Calculated properties

As measured, NiO (Fm-3m) has a shear modulus of 90.8 GPa (at 298 K, from the elastic constants), a C44 of 105 GPa (298 K, ultrasonic), an ordered moment of 2 μB (rock salt, for Ni), a transverse speed of sound of 3.65 km/s (298 K) and a Debye temperature of 595 K (single crystal, calorimetric, low-temperature specific heat).
Task: estimate the PBE result for NiO [Fm-3m] (remark: not the ground state).
Answer: mean Fermi velocity 2.885 10⁵ m/s, shear modulus (Hill average) 50.90 GPa, elastic constant C44 58.44 GPa, largest spin moment on one atom 1.450 μB, transverse speed of sound in a polycrystal 2.770 km/s and elastic Debye temperature 440.9 K

Task: estimate the PBE result for 4H-gold (remark: doubtful).
Answer: mean Fermi velocity 13.10 10⁵ m/s

Q: What does PBE give for AlCd$_{2}$ [#139] (constrained to the AlAu$_{2}$ lattice) (remark: doubtful)?
A: The mean Fermi velocity is 12.73 10⁵ m/s.

Task: estimate the PBE result for EuMnO$_{2}$ [#166] ((0001)-plane biaxial strain: +1%) (remark: not the ground state).
Answer: mean Fermi velocity 1.269 10⁵ m/s, largest spin moment on one atom 6.461 μB, energy relative to the unstrained cell 1.638 meV/atom and mean in-plane stress, positive in tension 1.945 GPa

Task: estimate the LDA (VWN) result for L10 NiCu.
Answer: mean Fermi velocity 2.981 10⁵ m/s, Drude plasma energy (mean over directions) 5.893 eV, Drude plasma energy (in the basal plane) 6.153 eV, Drude plasma energy (along c) 5.336 eV, resistivity times mean free path, ρλ (mean over directions) 6.601 10⁻¹⁶ Ω m² and resistivity times mean free path, ρλ (in the basal plane) 5.872 10⁻¹⁶ Ω m²

Q: What does LDA give for TiAl [P4/nmm] (-1.5% uniaxial strain along [100], other dimensions held) (remark: doubtful)?
A: The mean Fermi velocity is 2.519 10⁵ m/s.

Q: What does PBE give for TaCo [#221] (remark: not the ground state)?
A: The mean Fermi velocity is 3.047 10⁵ m/s, the spin polarisation near the Fermi level is 15.04 % and the largest spin moment on one atom is 1.442 μB.

Q: What does r²SCAN give for TiTaRu$_{2}$ [#123] ((001)-plane biaxial strain: -1%)?
A: The mean Fermi velocity is 3.604 10⁵ m/s, the energy relative to the unstrained cell is 2.661 meV/atom and the mean in-plane stress, positive in tension is -3.265 GPa.

Q: What does r²SCAN give for HfN [F-43m] (remark: doubtful)?
A: The mean Fermi velocity is 7.712 10⁵ m/s.

Task: estimate the RPBE result for MoGeSi [#107].
Answer: mean Fermi velocity 4.123 10⁵ m/s

Task: estimate the PBE result for Nb3Sn [Pm-3m] (remark: doubtful).
Answer: mean Fermi velocity 2.975 10⁵ m/s

Q: What does PBE give for Ti2MnRh [P4/mmm]?
A: The mean Fermi velocity is 3.346 10⁵ m/s.

Task: estimate the PBEsol result for AuCuSnBi [#156] (remark: doubtful).
Answer: mean Fermi velocity 8.115 10⁵ m/s

Task: estimate the PBEsol result for WC-type VN [P-6m2].
Answer: mean Fermi velocity 2.444 10⁵ m/s

As measured, CrN (Fm-3m) has an ordered moment of 2.4 μB (for Cr, in the orthorhombic phase below the Néel point, by neutron diffraction). As measured, CrN (Fm-3m) has a C11 of 540 GPa (film, X-ray diffraction strain analysis of a polycrystalline coating).
Q: What does PBE give for cubic chromium mononitride (remark: not the ground state)?
A: The mean Fermi velocity is 2.154 10⁵ m/s, the spin polarisation near the Fermi level is 77.10 %, the elastic constant C11 is 397.4 GPa and the largest spin moment on one atom is 2.307 μB.

Q: What does rev-vdW-DF2 give for ZnSnN2 [P-6m2] (remark: doubtful)?
A: The mean Fermi velocity is 2.818 10⁵ m/s.

Q: What does PBEsol give for LaGa3 [Pm-3m]?
A: The mean Fermi velocity is 5.841 10⁵ m/s, the shear modulus (Hill average) is 40.56 GPa, the Young's modulus (Hill average) is 101.7 GPa, the elastic constant C11 is 121.2 GPa, the elastic constant C12 is 42.33 GPa and the elastic constant C44 is 41.33 GPa.

Q: What does r²SCAN give for InSe (indium monoselenide) [#194] (constrained to the InTe lattice) (remark: doubtful)?
A: The mean Fermi velocity is 5.020 10⁵ m/s.

Q: What does LDA give for Be$_{3}$Ga [#187] (remark: doubtful)?
A: The mean Fermi velocity is 12.57 10⁵ m/s.

Task: estimate the PBE+D3(BJ) result for InSb [P4/nmm] (on the lattice of InBi).
Answer: mean Fermi velocity 5.879 10⁵ m/s, Drude plasma energy (mean over directions) 3.575 eV, Drude plasma energy (in the basal plane) 3.852 eV, resistivity times mean free path, ρλ (mean over directions) 29.62 10⁻¹⁶ Ω m² and resistivity times mean free path, ρλ (in the basal plane) 27.44 10⁻¹⁶ Ω m²

Task: estimate the PBE result for GePb$_{3}$ [#115] (under 3 GPa pressure) (remark: doubtful).
Answer: mean Fermi velocity 5.971 10⁵ m/s

Q: What does WC give for TiRuNiAl [#99] (remark: doubtful)?
A: The mean Fermi velocity is 3.560 10⁵ m/s.

Q: What does PBEsol give for PbCdTe$_{2}$ [#123]?
A: The mean Fermi velocity is 5.370 10⁵ m/s.

Task: estimate the PBE result for HgZrNSb [#156].
Answer: mean Fermi velocity 2.762 10⁵ m/s